DFT results

Crystal & Space group & Case & measured & Method & Remark & ΔE$_{f}$ [eV atom⁻¹] \\
\hline
intermetallic Ag$_{3}$Sn & Pm$\bar{3}$m & - & Ag3Sn (Pmmn): formation enthalpy -0.0486 eV per atom (extrapolated from measurements at 327 to 427 K, at 298 K, by electromotive force measurements) & LDA & - & -0.02 \\
Li$_{3}$CuV$_{4}$O$_{12}$ (lithium copper vanadium oxide) & C2 & - & - & PBE+U & - & -2.30 \\
LaYTi$_{2}$O$_{6}$ (lanthanum yttrium titanium oxide) & P4/mmm & - & - & LDA & doubtful: it includes the strain energy of another functional's geometry & -3.46 \\
MoSiC$_{2}$ & P6$_{3}$mc & - & - & PBE & - & 0.27 \\
Ba2LaNbO6 & C2/m & - & - & PBE & - & -3.04 \\
BePb$_{4}$SSe$_{4}$ & I4mm & - & - & PET-MAD-S 1.6 (machine-learned potential) & doubtful: it includes the strain energy of another functional's geometry & -0.54 \\
Bi$_{4}$Se$_{3}$Te$_{3}$ & C2/m & - & - & LDA & - & -0.24 \\
intermetallic GaCu$_{3}$ & Pm$\bar{3}$m & - & - & PBE & - & -0.09 \\
Nb2W2S3Se5 & P3m1 & - & - & PBE+D3(BJ) & - & -0.82 \\
Pb$_{2}$ScNbO$_{6}$ (lead scandium niobate) & Pmm2 & - & - & rev-vdW-DF2 & - & -2.51 \\
Pt$_{3}$NiGe$_{2}$Si$_{2}$ & Pm & - & - & r2SCAN & doubtful: it includes the strain energy of another functional's geometry & -0.52 \\
Mn$_{2}$TeSe & P3m1 & - & - & SCAN & doubtful: it includes the strain energy of another functional's geometry & -0.60 \\
Rb2SrPbBr6 & P21/c & - & - & SevenNet-0 (machine-learned potential) & - & -1.77 \\
LiYNCl & R3m & - & - & PET-OMat-S+D3(BJ) (machine-learned potential) & - & -1.79 \\
TaTi2C3 & Immm & - & - & PET-MAD-S 1.6 (machine-learned potential) & - & -1.00 \\
Cs₃RbLi₂In₂I₁₂ & R3m, No. 160 & - & - & rev-vdW-DF2 & doubtful: it includes the strain energy of another functional's geometry & -1.36 \\
InGa$_{2}$BSb$_{4}$ & P3m1 & - & - & MACE-MPA-0 (machine-learned potential) & - & 0.12 \\
NaLiNbSe2 & P3m1 & - & - & PBE & - & -0.69 \\
zincblende gallium phosphide & - & - & formation enthalpy -103 kJ/mol (from red phosphorus, at 298 K, by solution calorimetry in liquid tin) & PET-OMAD-S (machine-learned potential) & - & -0.40 \\
Na$_{2}$Ti$_{7}$V$_{2}$O$_{19}$ (sodium titanium vanadium oxide) & C2/m & - & - & PBE+U & - & -3.14 \\
CsRbH$_{2}$ (cesium rubidium hydride) & R$\bar{3}$m & - & - & PET-MAD-S 1.6 (machine-learned potential) & - & -0.23 \\
B$_{2}$PSb & R3m & - & - & r2SCAN & - & 0.09 \\
intermetallic MoIr & P$\bar{3}$m1 & - & - & optB88-vdW & doubtful: it includes the strain energy of another functional's geometry & 0.11 \\
MgZnS$_{2}$ (magnesium zinc sulfide) & Cm & - & - & MACE-MPA-0 (machine-learned potential) & - & -1.12 \\
Ti$_{4}$Si$_{3}$Ge & Fmmm & - & - & r2SCAN & - & -0.50 \\
CoNi$_{3}$Si$_{8}$ (cobalt nickel silicide) & I4/mmm & - & - & rev-vdW-DF2 & doubtful: it includes the strain energy of another functional's geometry & -0.38 \\
Ti5Cr2N7 & C2/m & C2/m order with 48% unlike pairs & - & r2SCAN & doubtful: it includes the strain energy of another functional's geometry & -1.60 \\
intermetallic CoCu & Pmmn & - & - & RPBE & - & 0.12 \\
intermetallic GaAl & Aem2 & - & - & PBE+D3(BJ) & - & 0.09 \\
Ga$_{3}$Sb$_{2}$P$_{5}$ & R3m & - & - & PBEsol & doubtful: it includes the strain energy of another functional's geometry & -0.13 \\
Ba$_{2}$RuNbO$_{6}$ (barium ruthenium niobium oxide) & Fm$\bar{3}$m & - & - & SCAN & doubtful: it includes the strain energy of another functional's geometry & -2.78 \\
GeBi$_{2}$Te$_{4}$ & R$\bar{3}$m & - & formation enthalpy -114 kJ/mol & r2SCAN & doubtful: it includes the strain energy of another functional's geometry & 0.02 \\